Q: What does r²SCAN+SOC give for SrZnAsH [P3m1]?
A: The V/N is 18.6 Å^3/atom.

Task: estimate the PET-OMat-S (machine-learned potential) result for Sc₂CrAuC [P4/mmm] (pressurized to 4 GPa).
Answer: V/N 15.5 Å^3/atom

Task: estimate the HSE06+D3(BJ) result for 1T-NbTe₂ [P3̄m1] (+2.25% uniaxial deformation along [112̄0]).
Answer: V/N 24.2 Å^3/atom
In the lab, unstrained NbTe2 (C2/m) shows a volume of 26.20 Å³/atom (diffraction).

Q: What does HSEsol give for ScMg₂ [Cmcm]?
A: The V/N is 22.6 Å^3/atom.